| compound | space group | case | measured | theory | remark | ionization potential (IP) [eV] |
|---|---|---|---|---|---|---|
| AlCuSe<sub>4</sub>Zn<sub>2</sub> | I-42m, tetragonal | (110) facet, CuAlSe<sub>2</sub>-terminated, with Zn<sub>2</sub>Se<sub>2</sub> beneath, from the bulk band edges | - | DFT-r2SCAN | - | 5.35 |
| La<sub>3</sub>O<sub>6</sub>V | Cmc2<sub>1</sub>, orthorhombic | (110) facet, O-terminated, with La, O and V beneath, from the bulk band edges | - | r2SCAN+U | - | 2.44 |
| Ag<sub>2</sub>GaInTe<sub>4</sub> | I-4, tetragonal | (101) facet, Ag-terminated, with Te and Ag beneath, from the bulk band edges | - | DFT-HSE06 | - | 5.33 |
| hexagonal plutonium(III) hydride | P6<sub>3</sub>/mmc, hexagonal | (10-11) facet, H-terminated, with 2 H beneath, from the bulk band edges | - | DFT-HSE06 | - | 5.10 |
| Ba<sub>8</sub>Hf<sub>3</sub>O<sub>24</sub>Sb<sub>4</sub> | I4/mmm, tetragonal | (112) facet, terminated by a half layer of Sb, with Ba<sub>4</sub>O<sub>12</sub> beneath, from the bulk band edges | - | DFT-HSE06 | - | 5.94 |
| BeSe<sub>2</sub>Zn | P-4m2, tetragonal | (001) facet, terminated by a half layer of Be, with Se beneath, from the bulk band edges | - | DFT-r2SCAN | - | 5.68 |
| iron trialuminide (FeAl<sub>3</sub>) | P4<sub>2</sub>/mnm, tetragonal | (101) facet, Fe-terminated, with Al beneath, from the bulk band edges | - | DFT-HSE06 | - | 5.37 |
| pyrite-type GeN2 | Pa-3 | (210) surface, ending in half a plane of N over half a plane of Ge, half a plane of N and N, from the bulk band edges | - | DFT-r2SCAN | - | 5.88 |
| Cs<sub>3</sub>F<sub>7</sub>Mn | P4/mbm, tetragonal | (100) facet, Cs-terminated, with F beneath, from the bulk band edges | - | r2SCAN+U | - | 6.06 |
| ordered Mg<sub>0.125</sub>Zn<sub>0.875</sub>Se | F-43m, cubic | (110) facet, MgZn<sub>3</sub>Se<sub>4</sub>-terminated, with Zn<sub>4</sub>Se<sub>4</sub> beneath, from the bulk band edges | - | DFT-r2SCAN | - | 5.96 |
| C<sub>6</sub>H<sub>2</sub>Cl<sub>3</sub>OTl | C2/c, monoclinic | (10-1) facet, H-terminated, with Cl beneath, from the bulk band edges | - | r2SCAN+rVV10 | - | 5.18 |
| AgTaO(SeO3)2 | Cmcm | (100) surface, ending in Se over O, from the bulk band edges | - | r2SCAN+rVV10 | - | 5.07 |
| BaCuDyTe<sub>3</sub> | Cmcm, orthorhombic | (011) facet, Cu-terminated, with Te beneath, from the bulk band edges | - | r2SCAN+rVV10 | 4f levels left out | 5.01 |
| AlB<sub>6</sub>BiO<sub>18</sub>Sr<sub>6</sub> | R-3, rhombohedral | (10-11) facet, terminated by a half layer of AlO<sub>2</sub>, with O beneath, from the bulk band edges | - | DFT-r2SCAN | - | 6.82 |
| calcium metastannate (CaSnO<sub>3</sub>) | Pnma, orthorhombic | (001) facet, terminated by 2 O, with O beneath, from the bulk band edges | CaSnO3 (Pnma): ionisation energy 8.207 eV (film, 17 nm, in situ UPS) | DFT-r2SCAN | - | 6.76 |
| AgFSrTe | P4/nmm, tetragonal | (102) facet, AgF-terminated, with Te beneath, from the bulk band edges | - | DFT-HSE06 | - | 4.63 |
| Ag<sub>2</sub>CdGeSeTe<sub>3</sub> | Cm, monoclinic | (010) facet, AgTe-terminated, with AgTe beneath, from the bulk band edges | - | r2SCAN+rVV10 | - | 5.43 |
| Ba3Sb2O | Pbam | (010) surface, ending in Ba over O, from the bulk band edges | - | DFT-HSE06 | - | 1.93 |
| Ag<sub>3</sub>P<sub>7</sub>Sn | P2<sub>1</sub>/m, monoclinic | (100) facet, Ag<sub>2</sub>Sn-terminated, with 3 P beneath, from the bulk band edges | - | DFT-r2SCAN | - | 4.97 |
| AlCu<sub>2</sub>InS<sub>4</sub> | I-4, tetragonal | (102) facet, S-terminated, with Cu<sub>2</sub>InAlS<sub>3</sub> beneath, from the bulk band edges | - | DFT-r2SCAN | - | 5.46 |
| barium trisulfide (BaS<sub>3</sub>) | P-42<sub>1</sub>m, tetragonal | (100) facet, S-terminated, with BaS beneath, from the bulk band edges | - | DFT-HSE06 | - | 5.96 |
| AgCdGaTe3 | Cm | (010) surface, ending in AgCdGaTe3 over AgCdGaTe3, from the bulk band edges | - | DFT-HSE06 | - | 5.16 |
| cubic Hf3N4 | I-43d | (110) surface, ending in half a plane of Hf over HfN, from the bulk band edges | - | DFT-HSE06 | - | 3.57 |
| K2Ni(SO4)2·6H2O | P21/c | (10-2) surface, ending in half a plane of H over half a plane of H and H, from the bulk band edges | - | DFT-HSE06 | - | 7.16 |